DFT results

crystal, symmetry, system, method, remark, result, measured
GeI4Si3Te4, P1, -, rVV10, -, volume 35.9 Å³/atom, -
FrBe2BO3F2, R32, +2% biaxial strain in the (0001) plane, DFT (PBEsol), without LO-TO splitting, top optical phonon 1235 cm-1, -
Al2NP, Pmn21, -, r2SCAN meta-GGA, doubtful, mean electron mass 0.28 m_e, -
AuGeTe4, C2/m, under biaxial strain of +1.2% in the (010) plane, DFT (PBEsol), -, lattice constant a 12.78 Å; lattice constant b 4.123 Å; lattice constant c 7.170 Å; density 8.230 g/cm³; mean distance to the nearest neighbour 2.822 Å; shortest distance from Te to its first shell of neighbours 2.785 Å, -
Fe2Co3Ge, P-3m1, "-3% uniaxial strain along [0001], other dimensions held", PBEsol+DMFT, -, largest lasting moment of a d shell in the paramagnet 2.532 μB; largest instantaneous moment of a d shell 2.745 μB, -
CuInNi2, P4/mmm, at the lattice parameters of Pd2CuIn, DFT-LDA, -, density of states within about 0.2 eV of the Fermi level 0.402 states/eV per atom; mean Fermi velocity 3.847 10⁵ m/s; largest spin moment on one atom 0.000 μB, -
Pd3Si2, R-3m, -1.2% biaxial strain in the (0001) plane, MACE-MPA-0 (machine-learned potential), -, volume 14.7 Å³/atom, -
LaO6SbSr2, C2/m, -, DFT (PBEsol), without LO-TO splitting, top optical phonon 701 cm-1, -
AlN4Sc3, I4/mmm, -, mBEEF, -, volume 10.8 Å³/atom, -
Al2AsIn2N3, Pmm2, at the lattice parameters of Ga2Al2N3As, LAK, -, density of states within about 0.2 eV of the Fermi level 0.066 states/eV per atom, -
Ga2GeZr, P4/mmm, -, PET-MAD-S 1.6 (machine-learned potential), doubtful: it relaxed to a cell whose proportions differ from the given one's by over 8%; without LO-TO splitting, top optical phonon 223 cm-1, -
B4Mo3, Immm, -, PET-OMat-S (machine-learned potential), -, shear modulus (Hill average) 154.6 GPa; Young's modulus (Hill average) 394.6 GPa; Poisson's ratio (Hill average) 0.276; longitudinal speed of sound in a polycrystal 7.854 km/s; transverse speed of sound in a polycrystal 4.367 km/s; elastic Debye temperature 679.2 K, -
CdAl4P4Te, R3m, +2% uniaxial strain along [11-20], HISS, -, computed band gap 0.97 eV, -
Hf3N4, R-3m, -, r2SCAN meta-GGA, -, density 11.80 g/cm³; mean distance to the nearest neighbour 2.123 Å; lattice constant a 3.386 Å; mean distance from the Hf site to its first shell of neighbours 2.156 Å, "Hf3N4 (cubic (c-Hf3N4), I-43d): density = 13.06 g/cm³"
AlMn, Pm-3m, under biaxial strain of +2% in the (111) plane, DFT-LDA, without LO-TO splitting, top optical phonon 364 cm-1, -
Ge3SiSn4, Cm, uniaxial strain ε = -0.5% along [001], SevenNet-0+D3(BJ) (machine-learned potential), -, volume 28.4 Å³/atom, -
MoTa2, P4/mmm, -, r2SCAN meta-GGA, -, density of states within about 0.4 eV of the Fermi level 0.914 states/eV per atom, -
Be2Pb4S3Se3, C2/m, -, HSE06 hybrid DFT, -, computed band gap 1.14 eV, -
CrFe2Si, I4/mmm, -, optPBE-vdW, -, net moment 0.50 μB/atom, "CrFe2Si (Fm-3m): saturation moment per atom = 0.5125 μB (polycrystal, 5 K, saturation magnetisation)"
LaInSi2, P-3m1, -3% biaxial strain in the (11-20) plane, PET-OMAD-S (machine-learned potential), -, "energy relative to the unstrained cell 12.67 meV/atom; mean in-plane stress, positive in tension -3.242 GPa", -
LuN2O3Sc3, Cm, -, DFT (PBEsol), -, shear modulus (Hill average) 79.12 GPa; Young's modulus (Hill average) 201.5 GPa; highest zone-centre vibration of the computed cell 750.5 cm⁻¹; energy of mixing from Lu4N2O3 and Sc4N2O3 in the C2/m structure 9.884 meV/atom; Poisson's ratio (Hill average) 0.273; longitudinal speed of sound in a polycrystal 6.705 km/s, -
F3FrK2, P-3m1, "+2.4% uniaxial deformation along [0001], cell otherwise fixed", HSE06 hybrid DFT, -, computed band gap 6.99 eV, -
As5P3, P3m1, uniaxial strain ε = +1% along [11-20], r²SCAN+rVV10, -, density of states within about 0.2 eV of the Fermi level 0.126 states/eV per atom, -
In2Sn, P63/mmc, -, r²SCAN+SOC, -, density of states within about 0.2 eV of the Fermi level 0.435 states/eV per atom, -
HfO8PbZr2, I-42m, under 5 GPa, SevenNet-l3i5 (machine-learned potential), -, volume 11.6 Å³/atom, -
CuNiSn4, P4/mmm, -, AM05, without LO-TO splitting, top optical phonon 183 cm-1, -
Zr4PdZn, P4/mmm, -, HSE06 hybrid DFT, -, bulk modulus 113 GPa, -
WRu3, Pm-3m, -, TM, doubtful: it includes the strain energy of another functional's geometry, energy relative to the P63/mmc structure 38.91 meV/atom, -
AgTi, Pmma, under biaxial strain of -1.2% in the (010) plane, DFT (PBEsol), -, lowest optical phonon at the zone centre (negative if imaginary) 96.83 cm⁻¹, -
C4F12P2, P-1, -, r²SCAN+D3(BJ), -, energy of formation -1.53 eV/atom, -
O4PdSe, C2/c, uniaxial strain ε = +3.6% along [100], DFT (PBEsol), -, static permittivity 6.4, -
Zr2Ta2AgAu, P4mm, -, rVV10, doubtful: it includes the strain energy of another functional's geometry, energy of mixing from ZrTaAg and ZrTaAu in the P4/nmm structure -3.342 meV/atom, -